BLYP run on TmAu3 (Pmmn) finished: unit cell dimension a = 5.098 angstrom, lattice parameter b = 6.414 angstrom, cell length c = 5.180 angstrom [lab value: a = 5.068, b = 6.03, c = 4.93 Å (diffraction, on the paper's own axes)]
PBEsol run on GaYBa₂Te₅ (Cmc2₁) finished: unit cell dimension a = 4.434 angstrom, lattice parameter b = 19.992 angstrom, cell length c = 13.871 angstrom [lab value: a = 4.441, b = 20.035, c = 14.053 Å (153 K, diffraction, on the paper's own axes)]
LDA run on clinopyroxene CrLiGe₂O₆ (P2₁/c) finished: unit cell dimension a = 9.470 angstrom, lattice parameter b = 8.561 angstrom, cell length c = 5.233 angstrom, lattice angle β = 103.02 ° [lab value: a = 9.792, b = 8.715, c = 5.335 Å (monoclinic pyroxene, low-temperature, 2 K, neutron powder diffraction, on the paper's own axes)]
r²SCAN+rVV10 run on orthorhombic perovskite ScNdO₃ finished: unit cell dimension a = 5.785 angstrom, lattice parameter b = 7.993 angstrom, cell length c = 5.565 angstrom [lab value: a = 5.777, b = 8.007, c = 5.581 Å (diffraction, on the paper's own axes)]
revPBE+D3 run on SmK₃As₂S₈ (C2/c) finished: unit cell dimension a = 10.290 angstrom, lattice parameter b = 18.296 angstrom, cell length c = 8.789 angstrom, lattice angle β = 116.61 °
rev-vdW-DF2 run on Cu₃Bi₆S₁₀I (Pnma) finished: unit cell dimension a = 17.495 angstrom, lattice parameter b = 4.000 angstrom, cell length c = 27.335 angstrom [lab value: a = 17.476, b = 4.008, c = 27.391 Å (296 K, diffraction, on the paper's own axes)]
PBE+U run on spinel Co₃O₄ finished: unit cell dimension a = 8.163 angstrom [lab value: a = 8.083 Å (normal spinel, powder XRD)]
optB86b-vdW run on o-LiBH₄ finished: unit cell dimension a = 7.066 angstrom, lattice parameter b = 4.362 angstrom, cell length c = 6.574 angstrom